TlScW2O8 (P-3m1, no. 164) | r²SCAN+rVV10 | magnetic moment 0.00 μB/atom
Lu3Mg2GaGe2O12 (I41/a, no. 88) | HSE06 | theoretical min. direct gap 5.00 eV
Mg2ZrN2 (P-3m1, no. 164), neutral vacant Mg site, Mg-rich | r²SCAN+rVV10 | formation energy 1.39 eV
BaNb2O6 (barium metaniobate) (Pbam, no. 55) | r²SCANh | theoretical min. direct gap 4.50 eV | density 5.61 g/cm³ | energy above the convex hull of competing phases -54 meV atom⁻¹ [experimental value: BaNb2O6 (C2221): band gap = 3.84 eV (powder, diffuse reflectance); BaNb2O6 (orthorhombic): density = 5.44 g/cm³ (298 K)]
Li4Fe3CrO8 (P-4m2, no. 115) | r²SCAN+U | site magnetic moment (max.) 3.95 μ_B | μ0M 0.00 T | energy by which FM order is favored over the best competing order -155 meV per magnetic atom
Li2AgSbS4 (001) surface (I-42m, no. 121) | r²SCAN | surface energy per unit area 0.43 J/m²
YOF (yttrium oxyfluoride) (Pnma, no. 62), Na in an interstitial position | r²SCAN, against HSE06's band edges | depth of the donor charge transition level from the CBM 1.15 eV | distance of the deepest charge transition level from the closer band edge 1.15 eV
Os5Si4 (R-3m) | r²SCAN | magnetic moment 0.00 μB/atom
Fe5Sn7 (101) surface (I4mm, no. 107) | r²SCAN (remark: on the first side of (101), with the saddle 0.04 eV below the gas) | dissociative adsorption barrier of gas-phase NH3 (r2SCAN) 0.00 eV
SrGeOSe2 (P212121), (103) surface | r²SCAN+rVV10 | surface energy per unit area 0.62 J/m²
TaRu (P4/mmm) | r²SCAN | bulk modulus B 270 GPa
Ba2AsSe (I41/amd) | r²SCAN | magnetic moment 0.00 μB/atom
Mg2AlGe2P5 (C2221, no. 20) | r²SCAN | band gap temperature coefficient near 300 K at fixed lattice (r2SCAN phonons) -0.363 meV/K
Mg3BN3 (magnesium boron nitride) (P4/mmm, no. 123), Li on the Mg site | r²SCAN, against HSE06's band edges | distance of the deepest charge transition level from the closer band edge 0.55 eV | acceptor energy level EA measured from the top of the valence band 0.55 eV | classical barrier for nonradiative carrier capture 0.01 eV | E_peak of the acceptor emission 0.16 eV
Zn2InSbN4 (010) surface (Pmn21, no. 31) | r²SCAN+rVV10 | ionization potential (IP) 5.71 eV
GaTaN2 (11-20) surface (R3m, no. 160) | r²SCAN | surface energy per unit area 1.14 J/m²
Mg15GaSi15BAs32 (P1, no. 1) | r²SCANh | average volume per atom 22.9 Å^3/atom
Rb2O (rubidium monoxide) (R-3m, no. 166) | HSE06+D3 | average volume per atom 29.7 Å^3/atom [experimental value: Rb2O (Fm-3m): volume = 25.52 Å³/atom (diffraction)]
CuTiS2 (R3m, no. 160) | r²SCAN (remark: the magnetic order is undecided) | site magnetic moment (max.) 0.16 μ_B | μ0M 0.04 T | absolute value of the spin polarization at EF 20 % | energy by which FM order is favored over the best competing order 1 meV per magnetic atom
PdPtTi4Sn14O40 (P-1) | r²SCANh | average volume per atom 11.5 Å^3/atom
Pb4Pt3Sn5O24 (P2, no. 3) | the study of doping limits (r²SCAN+rVV10, against HSE06's band edges) | p-type Fermi-level pinning energy above the valence-band maximum -0.31 eV
Ta2CAs2 (0001) surface (P-3m1, no. 164) | r²SCAN | surface energy per unit area 0.06 J/m²
ReCoP (Pnma, no. 62) | r²SCAN | ΔEf -0.30 eV per atom
NaNi2InTe2 (P63/mmc) | r²SCAN | density 6.54 g/cm³ | energy above the convex hull of competing phases 99 meV atom⁻¹ | cohesive energy (E_coh) 3.29 eV per atom | DOS(EF) 0.63 per eV per atom
BaPt8HgSi8 (P1, no. 1) | r²SCAN | density 10.80 g/cm³ | energy above the convex hull of competing phases 15 meV atom⁻¹ | cohesive energy (E_coh) 5.47 eV per atom | DOS(EF) 0.14 per eV per atom
HgBeSe2 (I-42d, no. 122) | r²SCAN+rVV10 | ΔEf -0.57 eV per atom
YbCu2 (Fd-3m, no. 227) | r²SCAN | density 10.07 g/cm³ | energy above the convex hull of competing phases 33 meV atom⁻¹ | DOS(EF) 0.80 per eV per atom
Mo2N3 (P63/mcm, no. 193) | r²SCAN | bulk modulus B 329 GPa
Tc5FeRh2 (Amm2, no. 38) | r²SCAN | bulk modulus B 281 GPa
TiFeSb (112) surface (Pnma, no. 62) | r²SCAN | surface energy per unit area 1.08 J/m²
La2Al2O (Fd-3m, no. 227) | r²SCAN | average volume per atom 20.8 Å^3/atom
CsGe4Nb16Te16 (P4/m, no. 83) | GGA-PBEsol | ΔEf -0.56 eV per atom